Computed values

GW (G0W0@PBE) gives ZrNiSn half-Heusler a calculated electronic band gap of 1.1 eV. Experiment gives it a band gap of 0.45 eV (half-Heusler, single crystal, optical reflectivity with Kramers-Kronig analysis).
HSE06 predicts that Sr$_{2}$ScIn$_{3}$O$_{8}$ in R$\bar{3}$m (remark: doubtful) has a harmonic average of the effective mass of holes over crystal directions of 2.149 m_0.
r2SCAN predicts that RbLiIrCl$_{6}$ in P$\bar{3}$1m has a ΔH$_{f}$ of -1.1 eV per atom.
GW (G0W0@PBEsol) gives 3R-WS2 in R3m a calculated electronic band gap of 1.6 eV. Measurements on WS2 (R3m) find an optical gap of 2.07 eV (3R).
PBEsol+DMFT gives Sc$_{2}$FeAl$_{4}$Ga$_{2}$ in I4/mmm a max. long-lived d moment (PM state) of 0.395 Bohr magnetons, a largest instantaneous d-shell moment m$_{inst}$ of 1.652 Bohr magnetons and a quasiparticle mass enhancement of 1.191.
MACE-MPA-0 (machine-learned potential) gives Be2HgZnS4 in Cm a bulk elastic modulus of 71 GPa.
Stillinger-Weber (force field) gives ordered Hg$_{0.5}$Zn$_{0.5}$Se$_{0.5}$Te$_{0.5}$ in Pmm2 a bulk elastic modulus of 56 GPa.
r2SCAN predicts that Ga2BAs3 in Cmc21 has an electron band mass of 0.29 m_0.
HISS+SOC predicts that YFeIrSi$_{2}$ in I$\bar{4}$m2 (+2% (001) biaxial strain) has a calculated electronic band gap of 0.0 eV.
r2SCAN predicts that Ti$_{3}$C$_{2}$O in C2/m has a ΔH$_{f}$ of -1.7 eV per atom.
HSE06+D3(BJ) predicts that NiAgBr$_{6}$ in C2/m has a density of states within about 0.2 eV of the Fermi energy of 0.282 states/eV per atom.
r2SCAN+rVV10 gives PtSSe in P3m1 (-3% (0001) biaxial strain) a strain energy E$_{s}$ of 21.62 meV/atom and a ⟨σ$_{∥}$⟩ (tension positive) of -5.681 GPa.
r2SCAN predicts that InAl$_{5}$SbAs$_{5}$ in P3m1 has a harmonic average of the effective mass of holes over crystal directions of 0.282 m_0.
PET-OMat-S (machine-learned potential) gives TaMnPd$_{6}$ in P4/mmm a volume per atom of 15 Å³ per atom.
r2SCAN predicts that antiperovskite Sr$_{3}$GeO in Pnma (uniaxial strain ∥ [010]: +2.4%, transverse dimensions constant) has a strain energy E$_{s}$ of 4.173 meV/atom and an axial stress under uniaxial loading (tensile positive) of 2.169 GPa.
LDA gives AgInTe2 in Pca21 an energy relative to the Pna21 ordering of 56.85 meV/atom.
PET-OMAD-S (machine-learned potential) predicts that Y$_{3}$ScO$_{6}$ in R$\bar{3}$ (+2.25% biaxial strain parallel to (10$\bar{1}$0), zero out-of-plane strain) has a strain energy E$_{s}$ of 14.31 meV/atom and a ⟨σ$_{∥}$⟩ (tension positive) of 7.027 GPa.
r2SCAN predicts that CaSe in P63/mmc has a volume per atom of 27 Å³ per atom.
WC gives ordered NiGe$_{0.5}$Si$_{0.5}$ in P4/nmm (remark: doubtful) a density of states within about 0.2 eV of the Fermi energy of 0.299 states/eV per atom.
PBEsol gives Sc$_{4}$Sb$_{2}$GeP in P$\bar{3}$m1 a density of states within about 0.2 eV of the Fermi energy of 0.343 states/eV per atom, a Hill shear modulus of 37.17 GPa, a VRH Young's modulus of 96.71 GPa, a single-crystal elastic constant C11 of 105.0 GPa, a single-crystal elastic constant C12 of 56.10 GPa and a single-crystal elastic constant C13 of 72.05 GPa.
PET-OMAD-S (machine-learned potential) predicts that Rh4Ni3PtGe4 in P-43m has a volume per atom of 15 Å³ per atom.
LDA gives CaNiO2 in P4/mmm a net magnetic moment μ of 0.1 μB/atom.
PET-OMat-S (machine-learned potential) predicts that ordered Hf$_{0.5}$Ti$_{2.5}$C in Pm has a volume per atom of 15 Å³ per atom.
r2SCAN predicts that GeS$_{2}$-II has a single-crystal elastic constant C33 of 45.91 GPa, a single-crystal elastic constant C44 of 28.33 GPa, a ν$_{VRH}$ of 0.223, a speed of sound (longitudinal, polycrystalline) of 3.821 km s⁻¹, a transverse sound velocity v$_{t}$ of the polycrystalline aggregate of 2.282 km s⁻¹ and a θ$_{D}$ from the mean sound velocity of 260.0 K. Measurements on GeS2 (amorphous) find a Debye temperature of 170 K (low-temperature limit).
LDA predicts that BaAgNaSe$_{2}$ in Cmme (lattice parameters set to BaAgCuSe$_{2}$ values) has a harmonic average of the effective mass of holes over crystal directions of 0.504 m_0.
HSE06 predicts that NbNi$_{4}$ in R$\bar{3}$m (remark: doubtful: the cell isn't fully relaxed) has a volume per atom of 13 Å³ per atom.
PBEsol+DMFT predicts that NiNb$_{2}$S$_{4}$Se$_{2}$ in C2/m has a max. long-lived d moment (PM state) of 0.032 Bohr magnetons, a largest instantaneous d-shell moment m$_{inst}$ of 1.655 Bohr magnetons and a quasiparticle mass enhancement of 1.089.
SCAN+rVV10 predicts that ordered Sc$_{0.25}$In$_{0.25}$Ga$_{0.5}$N in P4/mmm has a volume per atom of 11 Å³ per atom.
PBEsol gives Li$_{7}$TaO$_{6}$ in R3 (+0.75% [0001]/[11$\bar{2}$0] shear strain) an optical transition energy (median) of 8.467 eV, a strain energy E$_{s}$ of 0.119 meV/atom and a shear stress of 0.583 GPa.
PBEsol gives Li3Tl in Fm-3m a cell parameter a of 6.577 Å, a ρ of 5.257 g cm⁻³ and a mean nearest-neighbour distance of 2.848 Å. Measurements on it find a = 6.671 Å (diffraction).
LDA gives C$_{4}$H$_{7}$BrClNS$_{2}$ in Cc (external pressure of 1 GPa) a calculated direct band gap of 2.264 eV.
r2SCAN predicts that B2 PtAl in Pm-3m has a cell parameter a of 3.066 Å, a ρ of 12.80 g cm⁻³ and a mean nearest-neighbour distance of 2.655 Å. Experimentally, PtAl (P213) has a density of 12.8 g/cm³ (X-ray).